- monoclinic Mo1 S5 Se1 W2 (Cm, no. 8), 2D form, 1 monolayer: HSE06@PBE (remark: doubtful) electron affinity χ 3.68 eV
- tetragonal C1 Hf1 N1 Ti1 (P4mm, no. 99): DFT (r2SCAN) unit-cell parameter a 3.150 Å, cell parameter along the c axis 8.885 Å
- Cu2 S4 W1, As_S in a sheet, dopant: As, 12.5%: DFT (r2SCAN) total spin moment ms of the cell 1 μ_B, largest atomic spin magnetic moment 0.238 μ_B
- 2H-SnS2 (P-3m1), sheet, 3 layers: PBE+D3(BJ) ionization energy 6.66 eV [experiment: SnS2 (P-3m1): ionisation energy 6.44 eV (single crystal, 300 K, slight surface contamination, possible band bending, XPS)]
- tetragonal Al1 Sb1(100) surface (I-4m2, no. 119), thickness t = 13.7 Å: DFT (r2SCAN) (remark: doubtful: it includes the strain energy of another functional's geometry) specific surface energy 0.49 J/m^2
- wurtzite CdTe, neutral v_Cd, periodic cell with 36 atoms: HSEsol total spin moment ms of the cell 2 μ_B, largest atomic spin magnetic moment 0.162 μ_B
- HfZr2CrN4 (R3m), Co substituting for Cr, 1 in 4: DFT-PBE (remark: doubtful) unit-cell parameter a 3.204 Å, cell parameter along the c axis 30.31 Å, mean dopant-site bond length (CN = 6) 2.231 Å, change in average atomic volume 0.610 %
- TaNbO5 (P2/m), P substituting for O (next to 2 Nb), 1 in 20: DFT (r2SCAN) (remark: doubtful: it includes the strain energy of another functional's geometry) energy of substitution 7.02 eV
- rhombohedral Al1 As5 Ga4 (R3m, no. 160), neutral v_Ga (site 1 of 4), 40 atoms per supercell, pure elements as reference: r2SCAN+D3(BJ) (remark: doubtful: it includes the strain energy of another functional's geometry) formation energy E_f 3.91 eV
- HfSi, (100) film, about 14 Å thick, with Sc for the outermost Hf: hybrid DFT (HSE06) calculated band gap 0.00 eV
- rock-salt SrTe (Fm-3m): GW (G0W0 from PBE) calculated band gap 2.66 eV [experiment: smallest direct gap 3.6 eV (optical spectroscopy)]
- tetragonal PtS: WC calculated direct band gap 0.380 eV [experiment: band gap 0.64 eV (tetragonal, B17, polycrystal, thermal gap, p-type)]